## antiperovskite Ca3NBi [#221], Sn substitutional on Bi, dopant: Sn, 25%
PBEsol results
cell parameter a: 4.850 Å
average of the 12 shortest interatomic distances from the doping site: 3.409 Å
volumetric strain based on volume per atom: -0.209 %

## Hf3Zr2N5 [#166], O substitutional on N (site 1 of 3), dopant: O, 6.67%
PBE results
cell parameter a: 3.228 Å
unit-cell edge length c: 39.68 Å
average of the 6 shortest interatomic distances from the doping site: 2.366 Å
volumetric strain based on volume per atom: 0.152 %

## SnSiC2 [#156], Pb substitutional on Sn (site 2 of 3), 1/9 substitution
PBE results
cell parameter a: 3.357 Å
unit-cell edge length c: 16.57 Å
average of the 4 shortest interatomic distances from the doping site: 2.213 Å
volumetric strain based on volume per atom: 0.790 %

## Ti2SeS [#44]
PBE results
cell parameter a: 3.345 Å
b-axis lattice constant: 6.627 Å
unit-cell edge length c: 5.798 Å

## MgTa2O6 [#136], Zr substitutional on Ta, dopant: Zr, 12.5%
PBEsol results
cell parameter a: 4.743 Å
unit-cell edge length c: 9.239 Å
average of the 6 shortest interatomic distances from the doping site: 2.079 Å
volumetric strain based on volume per atom: 1.271 %

## antiperovskite Ca3SnO [Pm-3m]
PBEsol results
cell parameter a: 4.779 Å
density ρ: 3.878 g/cm^3
mean nearest-neighbor separation: 2.588 Å
average distance from Sn to its 12 nearest neighbors: 3.380 Å
lab value: a = 4.827 Å (single crystal, 295 K, single-crystal X-ray diffraction)

## CdZnGa4O8 [#216], Ni substitutional on Ga, 1/8 substitution
PBEsol results
cell parameter a: 8.480 Å
average of the 6 shortest interatomic distances from the doping site: 1.974 Å
volumetric strain based on volume per atom: -0.802 %

## TiSn2Se6, nanosheet
PBEsol results
cell parameter a: 3.656 Å
b-axis lattice constant: 19.71 Å
thickness between the outermost atoms: 3.227 Å